Simulation summary

crystal  space group  case  theory  remark  result  measured
Cu4Nd3Ge4(121) slab  #71  -  DFT-r2SCAN  -  work function 3.77 eV  -
descloizite (lead zinc vanadate hydroxide)  -  -  DFT-r2SCAN  -  net moment 0.00 μB per atom  -
4H-SiC, doped with 10^19.5 cm⁻³ Al and 10^19 cm⁻³ N, grown at 2200 °C with anion share 0.7  -  -  VASP (PBEsol with hybrid band edges)  -  log10 of the holes per cm³ 15.16; supersaturation -0.695 eV  -
Al5Ga31N36:Be  -  -  VASP (HSE06 on PBE+U geometries)  -  level above the valence edge 0.5863 eV; log10 of the hole capture coefficient -4.43 cm³/s; luminescence energy 1.96 eV; radiative electron capture coefficient 0.273 10⁻¹³ cm³/s  -
3C-SiC(111) Si face with a mixed CN/Br (2:1) termination at a strain of −3%  -  -  Ours   (LDA)  counted from the hydrogen-terminated face  added surface stress -4.62 N/m  -
FeCrF4  C2/m  -  DFT-r2SCAN  -  volume 12.4 Å³ per atom  -
B-tantalum pentoxide  -  -  DFT-r2SCAN  -  electronic permittivity by r2SCAN 5.14  Ta2O5 (phase not stated): electronic permittivity 4.84 (refractive index squared)
H–Si–NH–Si(O)–Cl dimers at −1% strain  -  -  DFT-PBE  -  strain and crowding energy 0.81 eV per dimer; ionisation energy 4.75 eV  -
Bi2Ni2ZrTb  #115  -  DFT-r2SCAN  -  density 10.24 g/cm³; energy above competing phases 81 meV/atom; states at Fermi level 0.41 per eV per atom  -
C15 LaOs2  Fd-3m  -  DFT-PBE  -  volume 19.4 Å³ per atom  volume 19.29 Å³/atom (diffraction)
SnPtTh2Ge2  #44  NSP calculation  r²SCAN+rVV10  -  volume 23.5 Å³ per atom  -
Zn(NH2)2  I-42d  -  DFT-r2SCAN  -  energy of formation -0.34 eV per atom  Zn(NH2)2 (I41/acd): formation enthalpy -35 kcal/mol (powder)
half-Heusler RuTiSb  -  -  DFT-r2SCAN  -  energy of formation -0.54 eV per atom  -
Rb2LiAlCl6  Fm-3m  -  DFT-HSE06  -  theoretical least direct gap 5.52 eV  -
CdK2P2O7  #113  -  DFT-r2SCAN  -  volume 15.9 Å³ per atom  CdK2P2O7 (C2/c): volume 13.78 Å³/atom (diffraction)
samarium cobaltite (SmCoO3)  #62  -  DFT-HSE06  4f levels left out  theoretical band gap 3.03 eV  -